First-principles data

DFT-PBE run on ordered In0.75Ga0.25Bi (space group Cm) finished: average volume per atom = 38 Å³/atom
DFT (r2SCAN) run on NbTiN2 (space group Pmm2) finished: near-Fermi-level density of states (DOS, window half-width ≈ 0.2 eV) = 0.591 states/eV per atom, average Fermi velocity = 2.854 10⁵ m/s
GFN1-xTB (tight binding) run on ordered AlP0.6As0.4 (space group R3m), +4.5% biaxial strain in the (0001) plane finished: energy relative to the unstrained structure = 35.41 meV per atom, average of the two in-plane principal stresses (tension taken as positive) = 5.439 GPa
DFT-PBE run on Mo2TiTa (space group P2/m) (remark: without LO-TO splitting) finished: highest Γ-point phonon frequency = 264 cm^-1
DFT (LDA) run on Fe5Co3B4 (space group Cm), -2.4% biaxial strain in the (010) plane finished: longest Co bond length in the first coordination shell = 2.643 Å, out-of-plane strain normal to (010) = 2.592 %
CHGNet 0.3.0 (machine-learned potential) run on C40 tungsten silicide finished: K0 = 132 GPa [experiment: WSi2 (I4/mmm): bulk modulus 222 GPa]
WC run on paraelectric LN (space group R-3c), +3% biaxial strain in the (0001) plane finished: computed bandgap energy = 2.3 eV [experiment: unstrained LiNbO3 (R3c): optical gap 3.78 eV]
HSE06@PBE run on ordered NaTa0.5Nb0.5O3 (space group R-3) finished: computed bandgap energy = 4.1 eV
PET-OMAD-S (machine-learned potential) run on CaCuP (space group P63/mmc), -1.5% uniaxial strain along [0001] (remark: without LO-TO splitting) finished: highest Γ-point phonon frequency = 300 cm^-1
DFT-PBE run on Cu4Ni2Co (space group Imm2), +1.5% uniaxial strain along [010] finished: net magnetization = 0.3 μB per atom
DFT-PBEsol run on ordered Sc0.5Al0.5N (space group Imma) finished: average volume per atom = 10 Å³/atom
DFT-PBE run on zirconium silicon selenide (space group P4/nmm) finished: Hill shear modulus = 56.63 GPa, Hill-averaged Young's modulus = 136.7 GPa, C11 = 223.9 GPa, C12 = 60.00 GPa, C13 = 66.08 GPa, C33 = 57.87 GPa
SevenNet-0 (machine-learned potential) run on MnZnSb2O7 (space group C2), +1.6% uniaxial strain along [010] finished: average volume per atom = 15 Å³/atom
DFT-PBE run on Cu2H2OS (space group Pm) finished: lattice parameter a = 4.294 Å, b = 3.759 Å, c-axis length = 4.412 Å, mass density = 4.131 g/cc, average nearest-neighbor distance = 1.487 Å, angle between the a and c axes of the conventional cell = 90.03 °
MACE-MPA-0 (machine-learned potential) run on InCdLa6C2 (space group P4/mmm), +2.4% biaxial strain in the (110) plane finished: energy relative to the unstrained structure = 8.426 meV per atom, average of the two in-plane principal stresses (tension taken as positive) = 1.990 GPa
DFT-PBE run on InGaTeSe (space group Ima2), +2% uniaxial strain along [100], other dimensions held finished: computed bandgap energy = 0.0 eV
DFT (r2SCAN) run on RhTi2 (space group I4/mcm) finished: formation enthalpy = -0.5 eV per atom
DFT-PBE run on VLaNaO4 (space group I4mm) finished: net magnetization = 0.1 μB per atom
DFT-PBE run on MnMgTe2 (space group P-4m2), +2.4% uniaxial strain along [001], other dimensions held finished: net magnetization = 0.0 μB per atom
DFT-PBEsol run on ordered Al0.2Sc0.8N (space group I4/m) (remark: doubtful) finished: softest optical mode frequency at q = 0 (negative if unstable) = 103.6 cm^-1
r²SCAN0 run on rock salt ytterbium(II) sulfide (space group Fm-3m) finished: computed bandgap energy = 1.7 eV [experiment: band gap 1.0 eV (approximate value)]
DFT-PBEsol run on trisodium antimonide (space group Pmm2), at 4 GPa (remark: doubtful) finished: near-Fermi-level density of states (DOS, window half-width ≈ 0.2 eV) = 0.190 states/eV per atom, average Fermi velocity = 7.560 10⁵ m/s
DFT-PBE run on ordered Al0.75Ga0.25N (space group Pm-3m), at 6 GPa finished: computed bandgap energy = 2.2 eV [experiment: Al0.75Ga0.25N (alloy, wurtzite, P63mc): band gap 5.25 eV (film, 300 K, deep-UV photoluminescence)]
rev-vdW-DF2 run on K2TlInO2Se2 (space group Pmm2), +2.4% shear strain between [100] and [001] finished: computed bandgap energy = 0.0 eV